With TASK, we obtain for triclinic CuLu3O6 (P-1, No. 2) (+1% uniaxial strain along [100]) a computed smallest direct gap of 1.305 eV.

Calculations on rhombohedral Sn9Si (R3m, No. 160) with DFT (LDA) yield a θD from elastic constants of 235.5 K.

Calculations on cubic SnMoO4 (P2_13, No. 198) (-1.5% biaxial strain in the (001) plane) with PET-OMat-S (machine-learned potential) yield a cell volume per atom of 17.7 Å3/atom.

With DFT-r2SCAN, we obtain for orthorhombic AgCs3O2 (Ibam, No. 72) an average high-frequency dielectric constant of 3.689 and a polarization-averaged long-wavelength refractive index of 1.921.

With rigid-ion Morse (force field), we obtain for monoclinic SnSc2SiO7 (Cm, No. 8) (remark: doubtful: it relaxed to a cell whose proportions differ from the given one's by over 8%; without LO-TO splitting) an ω_max(Γ) of 953 cm^-1.

With DFT-HSE06, we obtain for tetragonal Co4Nb2Ta2Si3Ge (I-42m, No. 121) a heat of formation of -0.52 eV/atom.

Calculations on PdAuAgIn (I-4m2) (-3.6% biaxial strain in the (100) plane) with DFT-HSE06 yield a lowest zone-centre optic mode frequency (negative when imaginary) of 99.97 cm^-1.

Measurements on unstrained SiC (3-layer polytype, F-43m) find a highest zone-centre phonon of 795 cm⁻¹ (Raman). With DFT-r2SCAN, we obtain for 10H-SiC (P3m1, No. 156) (+0.5% biaxial strain in the (10-10) plane) (remark: without LO-TO splitting) an ω_max(Γ) of 954 cm^-1.

With DFT-r2SCAN, we obtain for AuNCO (R-3) (at 4 GPa) a lattice parameter a of 15.62 angstrom, a unit cell dimension c of 5.334 angstrom, a mass per unit volume of 6.340 g/cm³, an avg. NN distance rNN of 1.405 angstrom and an average distance from the Au site to its 2 nearest neighbors of 2.058 angstrom.

With r²SCAN+D3(BJ), we obtain for triclinic BaBO3 (P1, No. 1) (at 1.5 GPa) an average high-frequency dielectric constant of 2.890 and a polarization-averaged long-wavelength refractive index of 1.700.

Calculations on trigonal MoTi5N6 (P-3m1, No. 164) with SevenNet-l3i5 (machine-learned potential) yield a lowest zone-centre optic mode frequency (negative when imaginary) of -93.77 cm^-1.

Calculations on triclinic Al4Ag4S5O3 (P1, No. 1) with DFT-r2SCAN yield a cell volume per atom of 18.0 Å3/atom.

Calculations on monoclinic AlGa4As3N2 (C2, No. 5) (at 4 GPa) with DFT-HSE06 yield a lowest zone-centre optic mode frequency (negative when imaginary) of 109.0 cm^-1.

Calculations on trigonal InLi2O2F (P-3m1, No. 164) with DFT-HSE06 yield a computed band gap of 4.62 eV.

Calculations on tetragonal Cd2RbCsP2 (P4mm, No. 99) with rev-vdW-DF2 yield a cell volume per atom of 29.1 Å3/atom.

Calculations on rhombohedral Al3GaBAs5 (R3m, No. 160) with DFT-r2SCAN yield a computed band gap of 0.46 eV.

Calculations on tetragonal SnPd2Ag (P4mm, No. 99) with DFT-r2SCAN yield a near-Fermi-level density of states (DOS, window half-width ≈ 0.2 eV) of 0.446 states/eV per atom.

With DFT-HSE06, we obtain for CdNbPd2 (P4/mmm) a lowest zone-centre optic mode frequency (negative when imaginary) of 99.18 cm^-1.

Measurements on unstrained W2B (I4/mcm) find a band gap of 0 eV (a metal, no gap). With DFT-HSE06, we obtain for tetragonal W2B (I4/mcm, No. 140) (+1.5% uniaxial strain along [100]) a computed band gap of 0.00 eV.

With SevenNet-l3i5 (machine-learned potential), we obtain for monoclinic CuZnCa4O6 (C2/m, No. 12) a GH of 53.39 GPa, an aggregate Young's modulus Y (VRH) of 136.5 GPa, a νH of 0.279, a longitudinal sound speed in the polycrystalline material of 6.504 km/s, a polycrystalline shear wave velocity of 3.603 km/s and a θD from elastic constants of 508.7 K.

Calculations on tetragonal CdPb4S3Se2 (I4mm, No. 107) (+2.25% biaxial strain in the (110) plane) with DFT-r2SCAN yield an E_strain of 9.257 meV/atom and an average of the two in-plane principal stresses (tension taken as positive) of 2.219 GPa.

Calculations on tetragonal ZrSr2Ba4O8 (I4/mmm, No. 139) with DFT-r2SCAN yield a mass per unit volume of 5.273 g/cm³, an avg. NN distance rNN of 2.415 angstrom, a lattice parameter a of 7.502 angstrom, a unit cell dimension c of 10.56 angstrom, an average distance from Sr to its 6 nearest neighbors of 2.677 angstrom and an average distance from Ba to its 6 nearest neighbors of 2.680 angstrom.

When unstrained MgSe (zincblende, F-43m) is measured, the band gap is 4.0 eV. With HSE12, we obtain for NiAs-type MgSe (P6_3/mmc, No. 194) (-0.75% biaxial strain in the (0001) plane) a computed band gap of 3.62 eV.

With DFT-r2SCAN, we obtain for tetragonal GaCuMg2Se4 (I-42m, No. 121) a lowest zone-centre optic mode frequency (negative when imaginary) of 68.06 cm^-1, an average lattice thermal conductivity at 300 K of 6.154 W/m·K, a κL (⊥ c, 300 K) of 6.308 W/m·K, a c-axis lattice thermal conductivity at 300 K of 5.847 W/m·K and an isotropic average of the lattice thermal conductivity tensor at 300 K in the absence of isotopic disorder of 6.272 W/m·K.

With MACE-MPA-0 (machine-learned potential), we obtain for Sr2Au2AsPO8 (Amm2) a heat of formation of -1.91 eV/atom.

Calculations on trigonal HfTa2Si3C6 (P3m1, No. 156) with DFT-HSE06 yield a cell volume per atom of 12.5 Å3/atom.

With DFT-PBEsol, we obtain for L10 AuCu (P4/mmm) (-2% uniaxial strain along [100]) a lowest zone-centre optic mode frequency (negative when imaginary) of 136.6 cm^-1.

With SevenNet-l3i5 (machine-learned potential), we obtain for rhombohedral HfCdN2 (R-3m, No. 166) a cell volume per atom of 12.8 Å3/atom.

With DFT (LDA), we obtain for orthorhombic AlSc3N (Cmmm, No. 65) a cell volume per atom of 16.3 Å3/atom.

With r²SCAN+rVV10, we obtain for orthorhombic Zr2HfN2 (Immm, No. 71) a cell volume per atom of 14.3 Å3/atom.

In the lab, unstrained Ge (4-layer polytype, P63/mmc) shows a highest zone-centre phonon of 299 cm⁻¹ (powder, Raman). Calculations on hexagonal-diamond Ge (P63/mmc) (-1.2% biaxial strain in the (11-20) plane) with vdW-DF3-opt2 (remark: without LO-TO splitting) yield an ω_max(Γ) of 291 cm^-1.

Calculations on Nb3Ru (Pm-3n) with DFT-PBEsol yield an electron-phonon coupling parameter of 0.552 and a mean free path le of conduction electrons at 300 K of 3.941 nm.